{"formula": "monoclinic HfO2", "sg": "P21/c", "xc": "HSE06", "calculated lowest direct band-gap energy E_dir [eV]": 5.795, "observed": "smallest direct gap = 5.61 eV (monoclinic, powder, 300 K, diffuse reflectance)"}